Calculated properties

derived from DFT (r2SCAN) gives ErPSe₄ in P1̄, #2 (remark: 4f levels left out) a r²SCAN bandgap before the G₀W₀ correction of 1.60 eV.

r2SCAN meta-GGA gives SnBeAg₂Te₄ in I4̄, #82 a shear modulus G of 18 GPa and a Young's modulus E of 47 GPa.

r2SCAN+rVV10 predicts that Sc3SnB in Pm-3m has a volume of 20 Å^3/atom. Experimentally, it has a volume of 19.10 Å³/atom (diffraction).

r2SCAN meta-GGA gives In₂Cu₂Sr in C2/m, #12 a formation enthalpy of -0.3 eV/atom.

r2SCAN+U predicts that Mo₃La₂O₁₂ in C2/c, #15 has a volume of 15 Å^3/atom. As measured, it has a volume of 15.21 Å³/atom (diffraction).

r2SCAN+rVV10 gives Cr₃AlMn₂Se₈ in R3̄m, #166 a formation enthalpy of -0.9 eV/atom.

r2SCAN meta-GGA predicts that the (112) surface of scheelite-type AgTcO4 in I41/a has a VBM depth below vacuum of 7.3 eV.

r2SCAN meta-GGA predicts that ZnK₂SiTe₄ in I4̄2m, #121 has a magnetic moment of 0.0 μB per atom.